DFT results

- TiPd5In4 [Cmmm], (131) surface: DFT (r2SCAN) surface energy σ 1.03 J/m²
- Ag24OS7Br8 (021) surface [P-1]: DFT (r2SCAN) (remark: perhaps lowered by a distortion) surface energy σ 0.21 J/m²
- silicon mononitride [Pnnm]: DFT (r2SCAN) formation energy per atom -0.98 eV per atom
- H6SiC2P2O6 [P63]: r2SCAN+rVV10 formation energy per atom -1.43 eV per atom
- Zn9O9HF [Pm]: HSE06+D3 computed Eg (direct) 2.70 eV, ρ 5.58 g/cm³, energy relative to competing phases 14 meV atom⁻¹
- Mo3W2Pd2N3 [P3m1]: DFT (r2SCAN) ρ 12.36 g/cm³, cohesive energy Ec 5.83 eV per atom, N(EF) 0.54 per eV per atom
- NbP [P63/mmc]: DFT (r2SCAN) incompressibility 179 GPa [measured: NbP (I41md): bulk modulus = 207 GPa (synchrotron XRD in a diamond anvil cell)]
- Sr16Ge3As2Te7 (-112) surface [P1]: r2SCAN+rVV10 (remark: may be polar) surface energy σ 0.71 J/m²
- Co6Ta2Mo2O17 [R32]: r2SCAN+U+rVV10 magnetic moment 0.00 μB per atom
- Tc2VGe (211) surface [Fm-3m]: r2SCAN+rVV10 vacuum work function 4.40 eV
- Cu3Ir2 [P4/nmm]: DFT (r2SCAN) magnetic moment 0.00 μB per atom
- PbAgSc6 [P-6m2]: DFT (r2SCAN) (remark: the magnetic order is undecided) magnetic moment 0.36 μB per atom